TlAg16Al15Se24S8 (space group P1) by r2SCANh → cell volume per atom 23.9 Å³/atom
Ca3SiO (space group C2/c) by r2SCAN+rVV10 → cell volume per atom 27.6 Å³/atom; vs lab value: Ca3SiO (Pnma): volume 20.98 Å³/atom (diffraction)
copper zinc oxide Cu₂ZnO₂ (space group P3₁21) by r2SCAN → cell volume per atom 12.1 Å³/atom
GeSi₈C₉ (space group P3m1) by r2SCAN+rVV10 → cell volume per atom 10.5 Å³/atom
SrPr11MgBr35 (space group Pm) by r2SCAN+rVV10 → cell volume per atom 30.3 Å³/atom
calcium iron aluminum silicide CaFe₂Al₈Si₂ (space group Cmcm) by r2SCAN → cell volume per atom 14.8 Å³/atom
GaSiTe (space group P6₃mc) by r2SCAN+D4 → cell volume per atom 26.8 Å³/atom
Ba₃Fe₂O₅Br₂ (space group I2₁3) by r2SCAN+U+rVV10 → cell volume per atom 21.1 Å³/atom; vs lab value: volume 20.86 Å³/atom (diffraction)